Calculated properties

spinel Cr2FeS4
functional: revPBE
total magnetic moment per atom: 0.3 μB/atom
experimental value: saturation moment per atom = 0.214 μB (spinel)

Rb4Ge(P2Se6)2 [Pca21]
functional: RPBE
remark: it relaxed far from the starting structure
lattice constant a: 15.551 Å
b: 8.196 Å
cell parameter along the c axis: 25.744 Å
experimental value: a = 14.188, b = 7.357, c = 24.291 Å (293 K, diffraction, on the paper's own axes)

phase II CsNO3
functional: HSE
lattice constant a: 11.076 Å
cell parameter along the c axis: 7.846 Å
experimental value: a = 10.95, c = 7.8 Å (diffraction)

1T-ZrS2 [P-3m1], on the r2SCAN+rVV10 structure
functional: an optimally tuned hybrid with spin-orbit coupling
theoretical bandgap: 1.8 eV
experimental value: band gap = 1.7 eV

rock-salt AgF
functional: B3LYP
TO phonon wavenumber at the Brillouin zone centre: 148 1/cm
experimental value: zone-centre TO phonon = 176 cm⁻¹ (low temperature)

skutterudite Ru4CeSb12
functional: revPBE
lattice constant a: 9.422 Å
experimental value: a = 9.266 Å (filled skutterudite)

AuBe5-type Ni5Zr
functional: BLYP
ΔEf: -0.3 eV per atom
experimental value: formation enthalpy = -210 kJ/mol

AlB2-type TiB2 [P6/mmm]
functional: optB88-vdW
modulus of elasticity in shear (isotropic): 249 GPa
Young's modulus (isotropic average): 562 GPa
effective isotropic Poisson ratio: 0.127
C11: 638 GPa
C12: 69.9 GPa
C13: 106 GPa
experimental value: shear modulus = 263 GPa, Young's modulus = 551 GPa (298 K), Poisson's ratio = 0.11 (ceramic, hot pressed), C11 = 654.4 GPa (single crystal, 300 K), C12 = 48.98 GPa (single crystal, 300 K), C13 = 99 GPa (hexagonal)